Computed values

With r2SCAN+rVV10, we obtain for MoMn3As3 (C2/m, monoclinic) an average volume per atom of 17 Å3/atom.

Calculations on 1T'''-molybdenum disulfide with r2SCAN+D4 yield an average volume per atom of 19 Å3/atom. As measured, MoS2 (R3m) has a volume of 17.73 Å³/atom (diffraction).

Calculations on CuReN2 (P6_3/mmc, hexagonal) with r²SCAN yield an average volume per atom of 11 Å3/atom.

Calculations on U4Co4GaAl (P2/m, monoclinic) with r²SCAN yield an average volume per atom of 16 Å3/atom.

With r2SCAN+rVV10, we obtain for HfSnMoTe6 (P-1, triclinic) an average volume per atom of 30 Å3/atom.

With r²SCAN, we obtain for Ba3RuO5 (P4/mmm, tetragonal) an average volume per atom of 16 Å3/atom.

With GGA-PBEsol, we obtain for IrOs2O6 (P42/mnm) an average volume per atom of 11 Å3/atom.

Calculations on Cr2Nb11O8 (I4/mmm, tetragonal) with GGA-PBEsol yield an average volume per atom of 13 Å3/atom.

With r2SCAN+rVV10, we obtain for VTe (R-3m) an average volume per atom of 23 Å3/atom. Measurements on VTe (P63/mmc) find a volume of 20.61 Å³/atom (diffraction).

With r2SCAN+rVV10, we obtain for Cs3RbCdCr3Br12 (R-3, rhombohedral) an average volume per atom of 30 Å3/atom.

With r2SCAN+rVV10, we obtain for ScAlZrSe5 (C2/m, monoclinic) an average volume per atom of 25 Å3/atom.

Calculations on BeTe (P42/mnm) with r2SCAN+rVV10 yield an average volume per atom of 23 Å3/atom.

With r²SCAN, we obtain for polar orthorhombic zirconia an average volume per atom of 11 Å3/atom. Experiment gives ZrO2 (Pca21) a volume of 11.28 Å³/atom (diffraction).

Calculations on Mg2MoSe3 (P1) with r2SCAN+rVV10 yield an average volume per atom of 20 Å3/atom.

With r²SCAN, we obtain for Mn5ZrO8 (C222_1, orthorhombic) an average volume per atom of 12 Å3/atom.

With r2SCAN+rVV10, we obtain for Y2FeS5 (P1, triclinic) an average volume per atom of 19 Å3/atom.

Calculations on Ti2FeCoSi (C2/m, monoclinic) with r²SCAN yield an average volume per atom of 13 Å3/atom.

Calculations on RhAs4 (C2/c) with r2SCAN+rVV10 yield an average volume per atom of 20 Å3/atom.

With r2SCAN+rVV10, we obtain for BiCuTiO4 (Pc) an average volume per atom of 13 Å3/atom.

With r²SCAN, we obtain for BaLa3As3S (Cmcm, orthorhombic) an average volume per atom of 30 Å3/atom.

Calculations on Ga2SiO5 (Pnnm) with r²SCAN yield an average volume per atom of 12 Å3/atom.

With r²SCAN, we obtain for SrV3NSe4 (Amm2) an average volume per atom of 21 Å3/atom.

With r2SCAN+rVV10, we obtain for La2CoTiS5 (P2_1/m, monoclinic) an average volume per atom of 20 Å3/atom.

With r2SCAN+U+rVV10, we obtain for CoNbF6 (R-3, rhombohedral) an average volume per atom of 13 Å3/atom.

Calculations on Ta2Mo2C3 (P4/nmm, tetragonal) with r²SCAN yield an average volume per atom of 12 Å3/atom.

Calculations on AgAsSe2 (R-3m) with r²SCAN yield an average volume per atom of 21 Å3/atom. In the lab, AgAsSe2 (R-3m) shows a volume of 22.54 Å³/atom (diffraction).

With r²SCAN, we obtain for Cu3TaO4 (P-62m, hexagonal) an average volume per atom of 13 Å3/atom.

Calculations on Ag5SbPON (P1, triclinic) with r2SCAN+rVV10 yield an average volume per atom of 17 Å3/atom.

With r2SCAN+rVV10, we obtain for MoAu3P2 (P2_1/m, monoclinic) an average volume per atom of 17 Å3/atom.

With r²SCAN, we obtain for YZn4Ge2 (P-3m1, trigonal) an average volume per atom of 19 Å3/atom.

Calculations on Cr4HfTe5 (P-6m2, hexagonal) with r²SCAN yield an average volume per atom of 24 Å3/atom.

With r2SCAN+rVV10, we obtain for MgNiGe3As4 (P2_1, monoclinic) an average volume per atom of 20 Å3/atom.